DFT results

[TASK] Hf3TiS4Se4 (space group P-3m1), +1.5% biaxial strain in the (0001) plane: calculated min. direct gap = 0.647 eV
[HSE] CaCuAs (space group P63/mmc): calculated min. direct gap = 1.208 eV
[DD-RSH-CAM] Ba₂INaO₆ (space group #225): calculated min. direct gap = 6.065 eV
[HSE06@PBE] ordered MoS₀.₅Se₁.₅ (space group #156), +3% biaxial strain in (0001), no Poisson relaxation: calculated min. direct gap = 1.238 eV
[DD-r2SCANH] CCl₂N₂Yb₂ (space group #12) (remark: 4f levels left out): calculated min. direct gap = 7.472 eV
[r2SCAN+D3(BJ)] AgGaP₂Se₆ (space group #163), +0.5% isotropic strain within the (0001) plane: calculated min. direct gap = 0.874 eV [experimental value: unstrained AgGaP2Se6 (α, orthorhombic, Pbca): band gap 2.6 eV]
[HSE] AgAu₂Bi₂FrK₂ (space group #12): calculated min. direct gap = 1.341 eV
[LDA] beta-CCuNS (space group #160), -3% isotropic strain within the (10-10) plane: calculated min. direct gap = 1.741 eV [experimental value: CCuNS (rhombohedral beta-CCuNS, R3m): smallest direct gap 3.84 eV (film, UV-vis absorption)]
[r2SCAN+D3(BJ)-ATM] distorted-rutile niobium(IV) oxide (space group #88): calculated min. direct gap = 0.792 eV
[sX-LDA] As₂CdLa₂O₂Zn (space group #115): calculated min. direct gap = 1.500 eV
[PBEsol+D3(BJ)] C₁₀H₂F₄O₂Se (space group #2): calculated min. direct gap = 2.740 eV
[HSE06+D3] 3R-gallium monoselenide: calculated min. direct gap = 1.891 eV [experimental value: band gap 2.1 eV (Photoluminescence)]
[r2SCAN+D3(BJ)-ATM] C₅H₄N₂O₃S₂ (space group #2), at 0.5 GPa: calculated min. direct gap = 2.535 eV
[RS-DDH] CsHI₂ (space group #140), uniaxial strain ε = -0.5% along [100]: calculated min. direct gap = 5.973 eV
[HSE] Al₂Ga₂PSb₃ (space group #5): calculated min. direct gap = 1.475 eV
[HSE06+D3(BJ)] Cl₈Pd₄SeTe₃ (space group #8): calculated min. direct gap = 1.696 eV